crystal & symmetry & case & functional & remark & result & lab value \\
\hline
Be12BC7 & R-3 & (4-3-11) surface & r2SCAN meta-GGA & - & ionization potential 3.45 eV & - \\
ThTaN3 & Pm-3m & - & HSE06 hybrid DFT & - & volume 13.1 Å³/atom & - \\
hexagonal BeWN$_{2}$ & P6$_{3}$mc & (10$\bar{1}$0) surface plane & r2SCAN+rVV10 & - & surface energy 2.83 J/m2 & - \\
orthorhombic Se$_{10}$O$_{19}$ & Pmc2$_{1}$ & - & r2SCAN+rVV10 & - & formation energy -0.70 eV/atom & - \\
hexagonal Ti$_{3}$Ta$_{2}$Ir$_{3}$O & P6$_{3}$/mcm & - & DFT (PBEsol) & - & volume 14.6 Å³/atom & - \\
C15 HfCo$_{2}$ & Fd$\bar{3}$m & - & the RPA on formation and cohesion (on r2SCAN's orbitals) & from ferromagnetic hcp Co & formation energy by the RPA -0.26 eV per atom & formation enthalpy = -118.2 kJ/mol (298 K, direct synthesis calorimetry) \\
rhombohedral NaLa$_{4}$Pd$_{15}$ & R3m & - & r2SCAN meta-GGA & - & calculated band gap 0.00 eV & - \\
hexagonal Ba$_{3}$Ta$_{6}$Si$_{4}$O$_{26}$ & P$\bar{6}$2m & - & BEEF-vdW, with faces that a learned potential relaxed and DFT didn't & - & formation energy of a 5 nm particle, from slabs that a learned potential relaxed and DFT didn't -2.822 eV per atom & - \\
spinel ZnV$_{2}$O$_{4}$ & - & - & r2SCAN meta-GGA & - & bulk modulus 197 GPa & - \\
trigonal Y$_{15}$Ge$_{32}$ & P321 & - & r2SCAN meta-GGA & - & shear modulus 44 GPa; Young's modulus 112 GPa & - \\
orthorhombic Cr$_{2}$Zr$_{2}$SiO$_{12}$ & Pbcn & - & r2SCAN meta-GGA & - & density 3.01 g/cm³; energy above competing phases 31 meV/atom; cohesive energy 6.00 eV/atom & - \\
monoclinic CaY$_{6}$ThC$_{10}$ & Pm & - & r2SCAN meta-GGA & - & calculated band gap 0.00 eV & - \\
Cu2MgAl3PS5 & P-4m2 & - & r2SCAN meta-GGA & - & density 3.03 g/cm³; energy above competing phases 25 meV/atom; cohesive energy 4.23 eV/atom & - \\
monoclinic Sb$_{4}$As$_{2}$Se$_{3}$ & C2/m & - & r2SCAN+rVV10 & - & density 5.83 g/cm³; energy above competing phases 76 meV/atom; cohesive energy 2.91 eV/atom & - \\
triclinic Li$_{2}$UW$_{2}$O$_{10}$ & P$\bar{1}$ & (100) surface plane & r2SCAN meta-GGA & - & ionization potential 7.51 eV & - \\
rhombohedral Co$_{2}$Ni$_{5}$Ga$_{4}$Sb$_{4}$ & R$\bar{3}$m & - & r2SCAN meta-GGA & - & volume 15.1 Å³/atom & - \\
CuTe & Cm & no spin & r2SCAN meta-GGA & - & density 6.53 g/cm³; cohesive energy 3.17 eV/atom; states at Fermi level 0.416 per eV per atom & CuTe (Pmmn): cohesive energy = 578 kJ/mol, or 3 eV per atom (heats of formation); CuTe (orthorhombic, Pmmn): density = 7.09 g/cm³ (298 K) \\
tetragonal NaZr$_{6}$C$_{2}$ & P4/nmm & - & a learned potential, on a structure that the potential relaxed and DFT didn't & - & volume by a learned potential, on a structure that it relaxed and DFT didn't 19.56 Å³ per atom; formation energy by a learned potential, on a structure that it relaxed and DFT didn't -0.263 eV per atom; energy above rivals by a learned potential, on a structure that it relaxed and DFT didn't 240 meV per atom & - \\
orthorhombic Cs$_{6}$Cu$_{3}$FeTa$_{2}$Se$_{4}$S$_{8}$ & Fddd & - & HSE06 hybrid DFT & - & calculated band gap 0.00 eV & - \\
orthorhombic CaMg$_{2}$Cd$_{6}$ & Immm & - & r2SCAN+rVV10 & - & magnetic moment 0.00 μB/atom & - \\
Y2O2Se & P-3m1 & - & r2SCAN+rVV10 & - & formation energy -3.47 eV/atom & - \\
tetragonal SnGe$_{2}$ & I4$_{1}$/amd & - & r2SCAN meta-GGA & - & magnetic moment 0.00 μB/atom & - \\
cubic Mg$_{2}$Sn$_{3}$O$_{8}$ & P4$_{3}$32 & ion: Cu, by: interstitial, directions: 1 & HSE06 (on a learned potential's structures, which DFT didn't relax again where its forces were small, with any size correction from that potential's own relaxations, and in HSE06's lattice) & - & migration barrier for interstitial Cu along the easiest path, by HSE06 2.09 eV & - \\
Li4NiHfO6 & C2 & (11-1) surface, no spin & r2SCAN meta-GGA & may be polar & surface energy 1.52 J/m2 & - \\
triclinic Cs$_{2}$WO(O$_{2}$)F$_{4}$ & P1 & - & r2SCAN+rVV10 & - & shear modulus 10 GPa; Young's modulus 28 GPa & - \\
KBa2BiI2 & R-3m & - & r2SCAN+rVV10 & - & formation energy -1.60 eV/atom & - \\
monoclinic Zn$_{19}$Hf$_{20}$N$_{40}$ & Cm & - & r2SCAN meta-GGA & - & volume 12.3 Å³/atom & - \\
Ba2CaB2N4 & R-3m & - & r2SCAN+rVV10 & - & density 4.28 g/cm³; energy above competing phases -12 meV/atom; cohesive energy 5.59 eV/atom & - \\
monoclinic CsC$_{5}$ & C2/m & (001) surface plane & r2SCAN+rVV10 & - & work function 2.34 eV & - \\
rhombohedral TiTa$_{6}$Fe$_{6}$ & R$\bar{3}$m & (01$\bar{1}$5) surface plane & r2SCAN meta-GGA & - & surface energy 2.94 J/m2 & - \\
orthorhombic ordered Ge$_{0.5}$Si$_{0.5}$O$_{2}$ & C222$_{1}$ & - & r2SCAN meta-GGA & - & formation energy -2.37 eV/atom & - \\
YAu4 & I4/m & (121) surface & r2SCAN meta-GGA & - & work function 4.31 eV & - \\